{"compound": "Cd3HgO4", "space_group": "Pm-3m", "method": "HSE", "lowest optical-branch frequency at the BZ center (negative for an imaginary mode) [cm-1]": 80.38}
{"compound": "Be2CuAlTe4", "space_group": "I-42m", "system": "at 1.5 GPa", "method": "r²SCAN", "remark": "without LO-TO splitting", "highest optical phonon frequency at Γ [cm-1]": 480}
{"compound": "HfTa3CN3", "space_group": "P3m1", "method": "HSE", "remark": "doubtful: it includes the strain energy of another functional's geometry", "formation energy [eV/atom]": -1.18}
{"compound": "PdCu4Sb", "space_group": "F-43m", "system": "under 8 GPa pressure", "method": "MACE-MPA-0 (machine-learned potential)", "cell volume per atom [Å³/atom]": 13.4}
{"compound": "MgLiVO4", "space_group": "Cmcm", "system": "under 2.5 GPa pressure", "method": "HSE", "computed lowest direct band-gap energy E_dir [eV]": 5.371, "experiment": "MgLiVO4 (Cmcm) at ambient pressure: band gap 3.43 eV (powder, UV-Vis diffuse reflectance)"}
{"compound": "ordered Mg0.5Hg0.5C2N2S2", "space_group": "I-4", "method": "HSE", "computed lowest direct band-gap energy E_dir [eV]": 3.926}
{"compound": "Sr2PtZn", "space_group": "R3m", "method": "optB86b-vdW", "cell volume per atom [Å³/atom]": 32.2}
{"compound": "BaCa4Cd", "space_group": "P4/mmm", "system": "(001) in-plane biaxial strain of +3%", "method": "GGA-PBEsol", "cell volume per atom [Å³/atom]": 39.5}
{"compound": "ordered In0.25Ga0.75P0.5Sb0.5", "space_group": "R3m", "system": "[11-20], [1-100] shear strain component = +3%", "method": "r²SCAN", "remark": "without LO-TO splitting", "highest optical phonon frequency at Γ [cm-1]": 356}
{"compound": "Zn2Hg4Se5Te", "space_group": "P3m1", "system": "(10-10) in-plane biaxial strain of +2%", "method": "PET-MAD-S 1.6 (machine-learned potential)", "cell volume per atom [Å³/atom]": 28.8}
{"compound": "magnesium oxide (MgO)", "system": "[001], [110] shear strain component = +4.5%", "method": "DSH", "computed lowest direct band-gap energy E_dir [eV]": 8.279, "experiment": "unstrained MgO (Fm-3m): band gap 7.7 eV (direct, optical)"}
{"compound": "CaIrRuGe2", "space_group": "I-4m2", "method": "LDA", "remark": "without LO-TO splitting", "highest optical phonon frequency at Γ [cm-1]": 283}
{"compound": "In3Te4", "space_group": "R-3m", "system": "+0.5% biaxial strain in the (0001) plane", "method": "r2SCAN+D3(BJ)", "cell volume per atom [Å³/atom]": 31.2}
{"compound": "ordered Mg0.5Cd0.5Se", "space_group": "R3m", "system": "ε_[0001] = -2.4%, uniaxial", "method": "GGA-PBEsol", "total energy per atom referenced to zero strain [meV/atom]": 2.744, "axial stress under uniaxial loading (tensile positive) [GPa]": -1.293}
{"compound": "Y3PtAl3Si2", "space_group": "P-62m", "method": "r2SCAN+rVV10", "DOS near E_F (about ±0.2 eV) [states/eV per atom]": 0.366}
{"compound": "CoPt7Ge2", "space_group": "Cm", "method": "r²SCAN", "remark": "without LO-TO splitting", "highest optical phonon frequency at Γ [cm-1]": 265}
{"compound": "Pb2CdSnTe4", "space_group": "P4mm", "system": "(110) in-plane biaxial strain of -0.8%", "method": "optPBE-vdW", "cell volume per atom [Å³/atom]": 33.3}
{"compound": "In3Al2As2Bi3", "space_group": "Imm2", "method": "LDA", "remark": "without LO-TO splitting", "highest optical phonon frequency at Γ [cm-1]": 319}
{"compound": "HfRuSi", "space_group": "Pnma", "method": "r²SCAN", "mass density [g/cc]": 10.84, "nearest-neighbor distance averaged over all atoms [angstrom]": 2.550, "lattice parameter a [angstrom]": 6.396, "unit-cell edge length b [angstrom]": 4.060, "lattice parameter c [angstrom]": 7.260, "average distance from the Ru site to its 12 nearest neighbors [angstrom]": 2.794}
{"compound": "LaAg2Al2", "space_group": "I4/mmm", "system": "ε_[110] = +2%, uniaxial", "method": "r2SCAN+D3(BJ)+SOC", "computed band-gap energy [eV]": 0.00}
{"compound": "Ca2Al2In", "space_group": "Immm", "system": "lattice fixed to that of Ca2Zn2In", "method": "GGA-PBEsol", "electron-phonon coupling constant λ": 0.560, "conduction-electron mean free path at room temperature [nm]": 5.155}
{"compound": "tin diselenide (SnSe2)", "space_group": "R-3m", "system": "under 1.5 GPa pressure", "method": "TPSSh", "computed band-gap energy [eV]": 0.65, "experiment": "SnSe2 (phase not stated) at ambient pressure: band gap 1.0 eV (single crystal, indirect, forbidden transitions, optical absorption)"}
{"compound": "Hf2NbC2N", "space_group": "I4mm", "system": "on the lattice of Hf2ZrC2N", "method": "EV93", "DOS near E_F (about ±0.2 eV) [states/eV per atom]": 0.297, "directionally averaged bare plasma frequency [eV]": 5.644, "intraband plasma frequency ω_p (E ∥ ab) [eV]": 6.308, "c-axis Drude plasma frequency [eV]": 3.999, "bulk resistivity × MFP, directional mean [10⁻¹⁶ Ω m²]": 11.14, "bulk resistivity × MFP, basal plane [10⁻¹⁶ Ω m²]": 9.364}
{"compound": "Pd3Ag", "space_group": "I4/mmm", "method": "optB86b-vdW", "DOS near E_F (about ±0.2 eV) [states/eV per atom]": 1.408, "mean magnitude of the group velocity on the Fermi surface [10⁵ m/s]": 2.350}